First-principles data

With DFT (r2SCAN), we obtain for In4Al4P4Sb3As [R3m] (+1% biaxial strain in the (0001) plane, other dimensions held) a calculated E_gap of 0.6 eV. With DFT (PBE), we obtain for NbVO5 [Cm] (-3.6% biaxial strain in the (001) plane, other dimensions held) an electron effective mass of 1.52 mₑ. Calculations on Zn4Te3Se [Pm-3m] with DFT (PBE) yield an E_form of -0.3 eV/atom. Calculations on ordered ZnS0.25Se0.375Te0.375 [Pm] (-4.5% equibiaxial strain in (001)) with GLLB-SC yield an electron effective mass of 0.13 mₑ. With AM05, we obtain for MnNiGeSn [F-43m] a mean atomic volume of 16 Å^3/atom. With MACE-MPA-0 (machine-learned potential), we obtain for hexagonal AlYO3 (pressurized to 4 GPa) an enthalpy difference with respect to the R32 structure of -131.5 meV per atom. Calculations on MoMn [Pm-3m] with MACE-MPA-0 (machine-learned potential) yield an energy per atom referenced to the Cmmm structure of 15.79 meV per atom. Calculations on a sheet of LiAlCl4 with DFT (PBE) yield an ionisation energy of 7.6 eV. With DFT (PBEsol), we obtain for NaMg4Sc [F-43m] (-2.4% uniaxial strain along [111]) a lattice parameter a of 8.356 Å, a mass density of 1.881 g/cm3, a ⟨dNN⟩ of 3.079 Å, a shortest Sc nearest-neighbour distance of 3.419 Å, a d_max from Sc to its first coordination shell of 3.641 Å and an average lateral strain of 0.427 %. With DFT (r2SCAN), we obtain for Cs2SiF6 [Fm-3m] (pressurized to 2.5 GPa) a mean atomic volume of 18 Å^3/atom. As measured, Cs2SiF6 (Fm-3m) at ambient pressure has a volume of 19.52 Å³/atom (diffraction). Calculations on BiMgK [P4/nmm] (shear strain of +1.5% between the [100] and [001] directions) with DFT (PBE) yield a ΔE vs. the undeformed cell of 0.233 meV per atom and a stress in shear of 0.147 GPa. With DFT (PBEsol), we obtain for Pb2SnTiO6 [Pmm2] a mean atomic volume of 13 Å^3/atom. With DFT (r2SCAN), we obtain for ordered Cd0.6Zn0.4Se [R3m] (+0.5% equibiaxial strain in (11-20)) a mean atomic volume of 27 Å^3/atom. Calculations on Hf2Ag [I4/mmm] with r²SCAN+SOC yield a calculated E_gap of 0.0 eV. With DFT (r2SCAN), we obtain for YAgRb2Cl6 [Fm-3m] (using the Rb2AgSbCl6 cell parameters) an electron effective mass of 0.40 mₑ. Calculations on HgZnS2 [P3m1] (-0.5% biaxial strain in the (10-10) plane) with DFT (PBEsol) yield a lattice parameter c of 6.546 Å, a mass density of 6.201 g/cm3, a ⟨dNN⟩ of 2.373 Å, a shortest Hg nearest-neighbour distance of 2.502 Å, a d_max from Hg to its first coordination shell of 2.514 Å and an out-of-plane strain ε⊥ for the (10-10) orientation of 0.542 %. Calculations on wurtzite HgSe [P6_3mc] with DFT (LDA) yield a frequency of the lowest Γ-point optical mode (negative values denote imaginary frequencies) of 19.95 cm⁻¹. Calculations on chalcopyrite ZnGeAs2 (uniaxial strain ε = +1.5% along [001]) with DFT (PBE) yield a lattice parameter a of 5.728 Å, a lattice parameter c of 11.54 Å, a mass density of 5.051 g/cm3, a ⟨dNN⟩ of 2.486 Å, a shortest As nearest-neighbour distance of 2.485 Å and a d_max from As to its first coordination shell of 2.487 Å. As measured, unstrained ZnGeAs2 (chalcopyrite, I-42d) has a = 5.672, c = 11.153 Å (298 K) and a density of 5.327 g/cm³ (X-ray). With DFT (PBEsol), we obtain for Ru [Fm-3m] an incompressibility of 342 GPa. Experiment gives Ru (P63/mmc) a bulk modulus of 316 GPa. With DFT (PBE), we obtain for Rh2LaAs2 [P4/nmm] a mean atomic volume of 19 Å^3/atom. With rigid-ion Morse (force field), we obtain for rutile TiO2 [P4_2/mnm] (-0.75% equibiaxial strain in (100)) a mean atomic volume of 10 Å^3/atom. Measurements on unstrained TiO2 (P42/mnm) find a volume of 10.40 Å³/atom (diffraction). With SCAN, we obtain for Ga2AlSbAs2 [Cm] (-1% biaxial strain in the (001) plane) a directionally averaged hole effective mass (harmonic mean) of 0.125 mₑ. With PBE+rVV10L, we obtain for TaW3S7Se [P3m1] (using the W3VS7Se cell parameters) a DOS within ~0.4 eV of EF of 0.182 states/eV per atom. With DFT (PBEsol), we obtain for NbZr2O6 [I4/mmm] a lattice parameter a of 3.563 Å, a lattice parameter c of 15.00 Å, a mass density of 6.476 g/cm3, a ⟨dNN⟩ of 2.168 Å, a shortest Zr nearest-neighbour distance of 2.185 Å and a d_max from Zr to its first coordination shell of 2.190 Å.